Calculated properties

Within r2SCAN, Mn3O8SeSn (Fdd2) is found to have a highest spin moment of any atom of 3.690 Bohr magnetons.
ordered Sn0.25Ge1.75C (Cm) was studied in PBEsol, where its atomic volume equals 16 Å^3/atom.
6H-silicon carbide (P6_3mc) (initial space group P63mc) was studied in PBE, where its calculated band gap Eg equals 2.0 eV. Experimentally, SiC (P63mc) has a band gap of 3.0 eV (6H, 300 K).
Within r2SCAN, ordered Cd0.5Hg0.5ZrS3 (R32) (under biaxial strain of -1.6% in the (0001) plane) is found to have a calculated lowest direct bandgap of 1.525 eV.
Within LDA, InGa3AlAs5 (C2) (C2 order with 50% unlike pairs) (remark: doubtful: it includes the strain energy of another functional's geometry) is found to have an E_rel (reference: Imm2 ordering, 40% unlike pairs) of -1.018 meV/atom.
ordered Hf0.5Zr0.5O2 (Pc) (P = 4 GPa) was studied in rVV10 (remark: doubtful), where its hole conductivity effective mass (directional harmonic mean) equals 3.334 mₑ.
Within PBEsol, an ultrathin sheet of AsP (ε_biax = -0.75% in plane) is found to have an electron affinity χ of 4.0 eV.
Li2PdO2 (Immm) (+3% biaxial strain in the (100) plane, other dimensions held) was studied in B3LYP+D3(BJ), where its calculated lowest direct bandgap equals 3.872 eV.
CuMnO2 (P-1) (P = 3 GPa) was studied in r2SCAN, where its distance from O to its farthest first-shell neighbor equals 1.932 Å and its relative volume change equals -2.483 %.
Within MACE-MPA-0 (machine-learned potential), Co8NbTi3 (R3m) (under biaxial strain of +3% in the (11-20) plane) is found to have a strain energy of 18.98 meV/atom and an average in-plane stress (tensile positive) of 7.779 GPa.
GaLiSSe (I2_12_12_1) was studied in SevenNet-0 (machine-learned potential), where its formation enthalpy equals -1.0 eV per atom.
Within PBE, ordered NiGe0.5Si0.5 (Pmn2_1) (uniaxially strained by +1% along [100]) is found to have a distance from Ge to its farthest first-shell neighbor of 2.784 Å and an average transverse strain of -0.369 %.
clinosafflorite (cobalt diarsenide) (+4.5% [010]/[001] shear strain) was studied in PBEsol, where its average nearest-neighbor distance equals 2.304 Å, its d_min(As–first shell) equals 2.267 Å and its distance from As to its farthest first-shell neighbor equals 2.500 Å.
ordered CuIn0.5Al0.5O2 (P-3m1) (under biaxial strain of +2% in the (10-10) plane) was studied in PET-OMAD-S+D3(BJ) (machine-learned potential), where its strain energy equals 9.467 meV/atom and its average in-plane stress (tensile positive) equals 6.468 GPa.
NbBr4 (niobium tetrabromide) (C2/m) (under biaxial strain of +3% in the (100) plane) was studied in r2SCAN+D3(BJ), where its a-axis lattice constant equals 12.37 Å, its b equals 7.377 Å, its unit-cell parameter c equals 8.930 Å, its density equals 4.621 g/cm^3, its average nearest-neighbor distance equals 2.538 Å and its d_min(Br–first shell) equals 2.464 Å. Experiment gives NbBr4 (C2/m) b = 7.182 Å (298 K, powder X-ray diffraction, on the paper's own axes). Experiment gives unstrained NbBr4 (orthorhombic) a density of 4.65 g/cm³.
FeMn5Sn2 (Amm2) (under biaxial strain of +1.2% in the (010) plane) was studied in PBE, where its atomic volume equals 14 Å^3/atom.